When AlSCl in Pmn2₁, #31 is calculated with r²SCAN+rVV10, the volume per atom is 23 Å3/atom.
We ran DFT-r2SCAN on UO₃ in P4/mbm, #127 and found that its volume per atom is 18 Å3/atom. Experiment gives UO3 (Pm-3m) a volume of 17.82 Å³/atom (diffraction).
We ran r²SCAN+D4 on ordered AuBr₀.₇₅Cl₀.₂₅ in Imm2, #44 and found that its volume per atom is 27 Å3/atom.
We ran DFT-PBE on MoVB₄ in R3m, #160 and found that its volume per atom is 9 Å3/atom.
When ScCoSi in Pnma is calculated with DFT-PBE, the volume per atom is 15 Å3/atom.
When Sr2OTe in P4/nmm is calculated with r²SCAN+rVV10, the volume per atom is 27 Å3/atom.
We ran DFT-r2SCAN on Y₂SrH₆ in P3̄m1, #164 and found that its volume per atom is 13 Å3/atom.
We ran r²SCANh on SrCa2Ge2O7 in I4/mmm and found that its volume per atom is 11 Å3/atom.
When YO(OH) in P21/m is calculated with DFT-r2SCAN, the volume per atom is 11 Å3/atom.
We ran r²SCAN+rVV10 on CrVI6 in Fdd2 and found that its volume per atom is 34 Å3/atom.
We ran DFT-r2SCAN on rhombohedral LaOF and found that its volume per atom is 16 Å3/atom. When it is measured, the volume is 15.96 Å³/atom (diffraction).
When Si₂H₆O₂ in P2₁, #4 is calculated with r²SCAN+D4, the volume per atom is 11 Å3/atom.
We ran DFT-r2SCAN on LiTaCo2H6 in Pmmm (no spin) and found that its volume per atom is 7 Å3/atom.
When W2MoO2Br11 in P-1 is calculated with r²SCAN+rVV10, the volume per atom is 28 Å3/atom.
When LaPdGa2 in Cmcm is calculated with DFT-r2SCAN, the volume per atom is 20 Å3/atom.
When GaNi₅Ca₃ in P1̄, #2 is calculated with DFT-r2SCAN, the volume per atom is 16 Å3/atom.
When Ta₂KO₄Cl₂F in I4/mmm, #139 is calculated with r²SCAN+rVV10, the volume per atom is 17 Å3/atom.
We ran DFT-r2SCAN on MoP₄ in C2/c, #15 and found that its volume per atom is 16 Å3/atom.
When RePdCl₆ in P2₁/c, #14 is calculated with r²SCAN+rVV10, the volume per atom is 24 Å3/atom.
When CsCl-type LaCd in Pm-3m is calculated with DFT-r2SCAN, the volume per atom is 30 Å3/atom. In the lab, LaCd (Pm-3m) shows a volume of 29.66 Å³/atom (diffraction).
When MnCl₂ in P2/m, #10 is calculated with DFT-PBE, the volume per atom is 23 Å3/atom.
We ran DFT-r2SCAN on AlLiSi₂O₆ in C2, #5 and found that its volume per atom is 13 Å3/atom. In experiments on AlLiSi2O6 (C2/c), the volume is 9.73 Å³/atom (293 K, diffraction).
We ran HSEsol on SnKAs in P6₃mc, #186 and found that its volume per atom is 31 Å3/atom. Experiment gives it a volume of 31.21 Å³/atom (diffraction).
When CaTi2O4 in Cmcm is calculated with r²SCAN+U, the volume per atom is 11 Å3/atom. Experiment gives it a volume of 10.87 Å³/atom (diffraction).
We ran DFT-r2SCAN on Mo₂P₃ in P6̄m2, #187 and found that its volume per atom is 16 Å3/atom.
When Zn₂Pt₃OsMn₂ in P4/mmm, #123 is calculated with DFT-r2SCAN, the volume per atom is 14 Å3/atom.
When Pb(OH)Cl in C2/m is calculated with r²SCAN+rVV10, the volume per atom is 17 Å3/atom. Experimentally, Pb(OH)Cl (C2/m) has a volume of 17.49 Å³/atom (diffraction).
We ran r²SCAN+rVV10 on AuKO₂ in Cmcm, #63 and found that its volume per atom is 16 Å3/atom. Experimentally, AuKO2 (Pmmm) has a volume of 15.75 Å³/atom (diffraction).
We ran DFT-r2SCAN on LiCuTa2O6 in R3 and found that its volume per atom is 11 Å3/atom.
We ran DFT-r2SCAN on NaGeB₃ in Cm, #8 and found that its volume per atom is 12 Å3/atom.
We ran DFT-PBE on Sc₂Y₅B₁₃ in Pm, #6 and found that its volume per atom is 12 Å3/atom.
We ran DFT-r2SCAN on SnGaLi in P6₃mc, #186 and found that its volume per atom is 21 Å3/atom.